Q: What does r²SCAN give for MgRh2H6 (I4/mmm, no. 139)?
A: The net magnetic moment μ is 0.0 Bohr magnetons per atom.

Task: estimate the HSE result for LiLuSi2N4 (Pc, no. 7).
Answer: calculated min. direct gap 5.15 eV

Q: What does PBE+MBD-FI give for BiCl3 (Pnma, no. 62) (scheme: MBD-FI, parts: molecules)?
A: The atomic volume (PBE+MBD-FI) is 28.16 Å³ per atom.
Measurements on BiCl3 (Pna21) find a volume of 27.58 Å³/atom (diffraction).

Task: estimate the r²SCAN result for Be3N2 (Pn-3m, no. 224).
Answer: average volume per atom 7 Å³ per atom
Measurements on Be3N2 (Ia-3) find a volume of 6.75 Å³/atom (diffraction).

Task: estimate the r2SCAN+U result for Fe2O3 (Cc).
Answer: heat of formation -1.6 eV/atom
As measured, Fe2O3 (trigonal, R-3c) has a formation enthalpy of -822.2 kJ/mol (293 K).

Q: What does HSE give for PbGeO4 (Cmmm, no. 65)?
A: The calculated min. direct gap is 1.03 eV.

Task: estimate the r2SCAN+U result for HgMoF6 (R-3, no. 148) (element: Li).
Answer: mean binding energy of lithium atoms occupying interstitial voids 3.80 eV/atom, average open-circuit voltage (OCV) for Li insertion 3.80 V, volume expansion upon Li insertion 27.5 %, incorporated Li content x (atoms/f.u.) 2 and energy above competing phases after full Li insertion 80 meV atom⁻¹

Task: estimate the r2SCAN+U result for KBiFe2O5 (P2/c).
Answer: mass density 5.38 g/cc and energy relative to competing phases -7 meV atom⁻¹

Q: What does HSE give for N2S4O4 (P1, no. 1)?
A: The calculated min. direct gap is 2.34 eV.

Q: What does PET-MAD scaled to r2SCAN+rVV10, in a cluster expansion on structures that the potential relaxed and DFT didn't give for chalcopyrite ZnSiAs2?
A: The critical temperature for disordering is 2149 K, the T for full site disorder (MLIP-based CE, DFT-scaled) is 2217 K, the antisite concentration at 1000 K from a DFT-scaled cluster expansion of a machine-learned potential is 0.0 % and the DFT-scaled ordering energy (ML potential cluster expansion) is 106 meV atom⁻¹.

Q: What does r²SCAN give for ScVN2 (P6_3/mmc, no. 194)?
A: The calculated band-gap energy is 0.1 eV.

Task: estimate the r2SCAN+U result for NiTeO3 (Pnma, no. 62).
Answer: calculated band-gap energy 2.9 eV